According to r2SCAN, Ca1 Lu2 O4 (Fd-3m) has a volume per atom of 15.0 Å^3/atom. When Ca1 Lu2 O4 (Pnma) is measured, the volume is 13.29 Å³/atom (diffraction).
According to r2SCAN, Li2SiO3 (lithium metasilicate) (Cmc21) has a volume per atom of 9.8 Å^3/atom. Experimentally, it has a volume of 9.83 Å³/atom (298 K, diffraction).
According to r2SCAN, ZnSnN2 (zinc tin nitride) (Pmc21) has a volume per atom of 13.4 Å^3/atom.
At the r2SCAN level, Be1 Cu4 Sc1 (P-6m2) shows a volume per atom of 13.1 Å^3/atom.
According to r2SCAN, Ge3 Ni4 Sn1 (Pm) has a volume per atom of 14.2 Å^3/atom.
According to r2SCAN+rVV10, Ag1 B1 Cs2 Se4 (Pc) has a volume per atom of 30.8 Å^3/atom.
According to r2SCAN, H2 In1 Rb1 (I41/amd) has a volume per atom of 23.2 Å^3/atom.
According to r2SCAN, N3 Na1 Sr2 Zn2 (I4/mmm) has a volume per atom of 18.2 Å^3/atom.
At the r2SCAN level, L21 TiMnRh2 (spin polarization neglected) shows a volume per atom of 13.6 Å^3/atom.
At the r2SCAN+rVV10 level, Cs2 S4 Si1 Zn1 (Imm2) shows a volume per atom of 29.4 Å^3/atom.
At the r2SCAN level, Br1 F2 K1 (P4/mmm) shows a volume per atom of 21.2 Å^3/atom.
At the r2SCAN level, Ag7ZrF15 (Cm) shows a volume per atom of 14.4 Å^3/atom.
At the PBE level, NdAl3(BO3)4 (R32) shows a volume per atom of 9.5 Å^3/atom.
At the BEEF-vdW level, Ni3In2 (P63/mmc) shows a volume per atom of 16.0 Å^3/atom.
At the r2SCAN level, Mg1 Pb5 (P-3m1) (spin polarization neglected) shows a volume per atom of 29.8 Å^3/atom.
At the PBE level, B1 Co2 Mn1 (Fm-3m) shows a volume per atom of 9.6 Å^3/atom.